Calculated properties

| crystal | space group | system | measured | theory | remark | result |
|---|---|---|---|---|---|---|
| ordered Ge0.25Si0.75 | R3m | -1.2% uniaxial strain along [0001] | - | GFN1-xTB (tight binding) | - | harmonic mean of the directional hole effective masses 0.333 m₀ |
| cubic perovskite AgTaO3 | - | +4.5% biaxial strain in the (001) plane, other dimensions held | - | GGA-PBEsol | - | harmonic mean of the directional hole effective masses 1.614 m₀; E(ε) − E(0) 74.20 meV per atom; avg. in-plane stress (+ = tension) 19.13 GPa |
| ordered CdS0.5Se0.5 | P-4m2 | - | - | r²SCAN+rVV10 | - | calculated lowest direct band-gap energy E_dir 1.192 eV |
| Br1 Fe1 P1 Rb1 | Cc | +2% uniaxial strain along [001] | - | GGA-PBEsol | doubtful | cell length a 7.265 Å; b-axis length 11.77 Å; lattice parameter c 5.342 Å; calculated density 3.940 g/cc; mean distance to the closest neighbouring atom 2.487 Å; distance from rubidium to the closest atom in its first coordination shell 3.403 Å |
| Ca1 F4 Pb1 | P4/nmm | - | - | HSE06@PBE | - | calculated band gap Eg 5.38 eV |
| chalcopyrite AgAlS2 | I-42d | - | band gap = 3.13 eV (single crystal, room-temperature gap) | HSE06@PBE | - | calculated lowest direct band-gap energy E_dir 3.042 eV |
| ordered Ca0.5Ba0.5O2 | P21/c | - | - | GGA-PBEsol | - | mean distance between the barium site and the 6 closest atoms 2.679 Å |
| HfZrO4 | Pc | -1.6% biaxial strain in the (001) plane | - | GGA-PBEsol | - | longest Zr–neighbour distance in the first coordination sphere 2.221 Å; strain along the (001) plane normal 1.142 % |